Mg7Ta [Fm-3m], +2% uniaxial strain along [001]
functional: GGA-PBE
D_calc: 3.441 g/cc
mean nearest-neighbour distance: 3.078 Å
d_min(Mg–first shell): 3.078 Å
distance from magnesium to the furthest atom in its first coordination sphere: 3.120 Å
mean transverse normal strain: -0.728 %

BaSnO2 [P4/nmm]
functional: rev-vdW-DF2
D_calc: 6.054 g/cc
mean nearest-neighbour distance: 2.406 Å
lattice parameter a: 4.369 Å
lattice constant c: 8.277 Å
average of the 4 shortest interatomic distances from the Ba site: 2.458 Å

Pb3SnSe4 [P4/mmm]
functional: GGA-PBE
D_calc: 7.435 g/cc
mean nearest-neighbour distance: 3.071 Å
lattice parameter a: 4.363 Å
lattice constant c: 12.39 Å
average of the 6 shortest interatomic distances from the Se site: 3.089 Å

SnC7 [R3]
functional: GGA-PBE
D_calc: 5.338 g/cc
mean nearest-neighbour distance: 1.628 Å
lattice parameter a: 7.264 Å
lattice constant c: 4.141 Å
average of the 4 shortest interatomic distances from the C site: 1.754 Å

germanium monoxide [P4/nmm]
functional: r²SCAN+rVV10
D_calc: 5.415 g/cc
mean nearest-neighbour distance: 2.054 Å
lattice parameter a: 3.554 Å
lattice constant c: 4.302 Å
average of the 4 shortest interatomic distances from the Ge site: 2.054 Å

In2AlAs3 [P3m1]
functional: GGA-PBE
D_calc: 4.869 g/cc
mean nearest-neighbour distance: 2.572 Å
lattice parameter a: 4.260 Å
lattice constant c: 10.45 Å
average of the 4 shortest interatomic distances from the As site: 2.611 Å

fcc gold
functional: GGA-PBEsol
D_calc: 18.97 g/cc
mean nearest-neighbour distance: 2.900 Å
lattice parameter a: 4.101 Å
average of the 12 shortest interatomic distances from the Au site: 2.900 Å
experiment: density 19.3 g/cm³ (native gold), a = 4.078 Å (fcc, 298 K)

NbMo3Si3Ge [Pm]
functional: GGA-PBEsol
D_calc: 7.414 g/cc
mean nearest-neighbour distance: 2.513 Å
lattice parameter a: 5.357 Å
lattice parameter b: 3.090 Å
lattice constant c: 7.275 Å
∠(a, c) of the conventional cell: 90.07 deg

Sn2GeC [Pm]
functional: GGA-PBE
D_calc: 6.197 g/cc
mean nearest-neighbour distance: 2.197 Å
lattice parameter a: 6.812 Å
lattice parameter b: 3.394 Å
lattice constant c: 15.06 Å
∠(a, c) of the conventional cell: 97.45 deg

NbNi3 [Pmmn]
functional: GGA-PBEsol
D_calc: 9.401 g/cc
mean nearest-neighbour distance: 2.496 Å
lattice parameter a: 4.194 Å
lattice parameter b: 5.043 Å
lattice constant c: 4.492 Å
average of the 12 shortest interatomic distances from the Nb site: 2.573 Å
experiment: a = 4.25, b = 5.11, c = 4.54 Å (diffraction, on the paper's own axes)

C15 Au2Pb, +3.6% biaxial strain in the (110) plane
functional: r²SCAN
D_calc: 14.87 g/cc
mean nearest-neighbour distance: 2.962 Å
d_min(Au–first shell): 2.732 Å
distance from gold to the furthest atom in its first coordination sphere: 2.947 Å
out-of-plane strain normal to (110): -3.969 %

Hf2TiZrO8 [P2/m]
functional: GGA-PBE
D_calc: 7.033 g/cc
mean nearest-neighbour distance: 2.046 Å
lattice parameter a: 4.806 Å
lattice parameter b: 3.185 Å
lattice constant c: 9.627 Å
∠(a, c) of the conventional cell: 90.27 deg

cubic perovskite cesium lead bromide
functional: GGA-PBEsol
D_calc: 4.731 g/cc
mean nearest-neighbour distance: 3.185 Å
lattice parameter a: 5.882 Å
average of the 6 shortest interatomic distances from the Pb site: 2.941 Å
experiment: a = 5.874 Å (perovskite, high-temperature form); CsPbBr3 (orthorhombic, Pnma): density 4.87 g/cm³ (300 K)

HfZrVSe6 [P3m1]
functional: GGA-PBEsol
D_calc: 6.604 g/cc
mean nearest-neighbour distance: 2.675 Å
lattice parameter a: 4.158 Å
lattice constant c: 13.34 Å
mean radius of the first coordination shell around the selenium site: 3.065 Å

In2GaP3 [I-4m2]
functional: GGA-PBE
D_calc: 4.432 g/cc
mean nearest-neighbour distance: 2.493 Å
lattice parameter a: 4.100 Å
lattice constant c: 17.49 Å
average of the 4 shortest interatomic distances from the P site: 2.517 Å

Y2SiO5 [Cmcm]
functional: GGA-PBE
D_calc: 4.381 g/cc
mean nearest-neighbour distance: 1.916 Å
lattice parameter a: 4.005 Å
lattice parameter b: 10.78 Å
lattice constant c: 10.04 Å
average of the 2 shortest interatomic distances from the Si site: 1.738 Å
experiment: Y2SiO5 (C2/c): density 4.44 g/cm³ (single crystal, X-ray density, X-ray diffraction)

lithium aluminum nitride [I4_1/amd]
functional: GGA-PBEsol
D_calc: 2.044 g/cc
mean nearest-neighbour distance: 1.885 Å
lattice parameter a: 7.036 Å
average of the 2 shortest interatomic distances from the Al site: 1.776 Å
experiment: Li3AlN2 (antifluorite type, Ia-3): density 2.33 g/cm³

TaIrO4 [Pmn21]
functional: GGA-PBEsol
D_calc: 10.81 g/cc
mean nearest-neighbour distance: 1.966 Å
lattice parameter a: 3.093 Å
lattice parameter b: 9.292 Å
lattice constant c: 4.671 Å
average of the 6 shortest interatomic distances from the Ir site: 2.006 Å

Hf3NbO8 [Pm-3m], +3% biaxial strain in the (001) plane
functional: r²SCAN
D_calc: 9.466 g/cc
mean nearest-neighbour distance: 2.208 Å
d_min(Hf–first shell): 2.207 Å
distance from hafnium to the furthest atom in its first coordination sphere: 2.212 Å
out-of-plane strain normal to (001): -1.199 %

ordered MgPbSe0.5Te1.5 [Fmm2]
functional: r²SCAN
D_calc: 5.034 g/cc
mean nearest-neighbour distance: 2.774 Å
lattice parameter a: 9.156 Å
lattice parameter b: 9.594 Å
lattice constant c: 13.89 Å
average of the 4 shortest interatomic distances from the Pb site: 3.093 Å

Cu2CdSnO4 [P4mm]
functional: GGA-PBE
D_calc: 5.635 g/cc
mean nearest-neighbour distance: 2.038 Å
lattice parameter a: 3.884 Å
lattice constant c: 8.248 Å
average of the 4 shortest interatomic distances from the Cu site: 1.975 Å

Mn6RuPtO2 [P4/mmm]
functional: GGA-PBEsol
D_calc: 9.274 g/cc
mean nearest-neighbour distance: 2.102 Å
lattice parameter a: 3.891 Å
lattice constant c: 7.779 Å
average of the 6 shortest interatomic distances from the O site: 1.945 Å

Sn2CSiO8 [C2]
functional: GGA-PBE
D_calc: 3.925 g/cc
mean nearest-neighbour distance: 1.598 Å
lattice parameter a: 6.892 Å
lattice parameter b: 6.801 Å
lattice constant c: 7.321 Å
∠(a, c) of the conventional cell: 90.95 deg

hexagonal close-packed palladium
functional: GGA-PBEsol
D_calc: 12.05 g/cc
mean nearest-neighbour distance: 2.724 Å
lattice parameter a: 2.724 Å
lattice constant c: 4.565 Å
average of the 12 shortest interatomic distances from the Pd site: 2.748 Å
experiment: Pd (Fm-3m): density 12.02 g/cm³ (wrought metal)

2H-silicon carbide
functional: GGA-PBEsol
D_calc: 3.219 g/cc
mean nearest-neighbour distance: 1.883 Å
lattice parameter a: 3.076 Å
lattice constant c: 5.048 Å
average of the 4 shortest interatomic distances from the C site: 1.887 Å
experiment: density 3.2 g/cm³ (2H wurtzite, single crystal, X-ray density, X-ray diffraction), a = 3.082, c = 5.039 Å (α, hexagonal)

TaVO5 [Pmn2_1]
functional: GGA-PBE
D_calc: 5.549 g/cc
mean nearest-neighbour distance: 1.796 Å
lattice parameter a: 3.765 Å
lattice parameter b: 3.964 Å
lattice constant c: 12.51 Å
average of the 6 shortest interatomic distances from the V site: 1.957 Å

Fe3Rh [R-3m]
functional: DFT-LDA
D_calc: 9.638 g/cc
mean nearest-neighbour distance: 2.460 Å
lattice parameter a: 8.012 Å
lattice constant c: 2.515 Å
average of the 8 shortest interatomic distances from the Rh site: 2.474 Å

Hf2CSi [Pmc2_1]
functional: r²SCAN
D_calc: 11.66 g/cc
mean nearest-neighbour distance: 2.350 Å
lattice parameter a: 3.407 Å
lattice parameter b: 4.991 Å
lattice constant c: 6.653 Å
mean radius of the first coordination shell around the hafnium site: 2.719 Å

NbMo3Te8 [P-6m2]
functional: rev-vdW-DF2
D_calc: 7.564 g/cc
mean nearest-neighbour distance: 2.750 Å
lattice parameter a: 3.567 Å
average of the 6 shortest interatomic distances from the Nb site: 2.789 Å

AuSbSe2 [P4mm]
functional: PBE+D3(BJ)
D_calc: 8.186 g/cc
mean nearest-neighbour distance: 2.643 Å
lattice parameter a: 5.112 Å
lattice constant c: 3.700 Å
average of the 2 shortest interatomic distances from the Se site: 2.577 Å

TaWNbAsP2 [Cm]
functional: DFT-LDA
D_calc: 10.74 g/cc
mean nearest-neighbour distance: 2.487 Å
lattice parameter a: 6.540 Å
lattice parameter b: 6.578 Å
lattice constant c: 8.704 Å
∠(a, c) of the conventional cell: 100.8 deg

ordered Hf0.75Ti0.25O2 [P4/mmm]
functional: GGA-PBE
D_calc: 9.236 g/cc
mean nearest-neighbour distance: 2.174 Å
lattice parameter a: 3.563 Å
lattice constant c: 10.08 Å
average of the 8 shortest interatomic distances from the Ti site: 2.149 Å